Computed values

We ran PBE0@PBE on SnGe2O6 (C222) and found that its calculated band gap is 5.18 eV.

We ran HSE06@PBE on ordered Mg₀.₅Zn₀.₅O (P-4m2) (ε_biax = +2% in the (001) plane, all other strains zero) and found that its calculated Eg^dir is 3.445 eV. As measured, Mg0.5Zn0.5O (alloy, P63mc) has a band gap of 4.5 eV (film).

When ferroelectric lithium metatantalate (biaxial ε∥ = +1%, (0001) plane) is calculated with PBE (remark: doubtful), the electron effective mass is 1.00 m_0.

We ran LDA on Ga2 Ge2 Te5 (P-3m1) (remark: doubtful: it includes the strain energy of another functional's geometry) and found that its formation energy from the elements is -0.13 eV per atom.

When Mo1 N2 Ti3 (Imm2) is calculated with PET-OMAD-S (machine-learned potential), the average volume per atom is 12.1 Å3/atom.

When Ge3Sn3N8 (P-6) is calculated with PBE, the crystallographic density Dx is 5.530 g cm⁻³, the avg. NN distance rNN is 1.915 Å, the a-axis lattice constant is 8.515 Å, the lattice parameter c is 3.280 Å and the mean distance between the tin site and the 4 closest atoms is 2.044 Å.

We ran PBEsol on ordered MnS₀.₅Se₀.₅ (P3m1) (biaxial ε∥ = +0.8%, (10-10) plane) (remark: not the ground state) and found that its magnetic moment per atom is 2.45 Bohr magnetons per atom.

When Li5 Mn2 Ni5 O12 (C2) is calculated with PBE+U, the average volume per atom is 8.9 Å3/atom.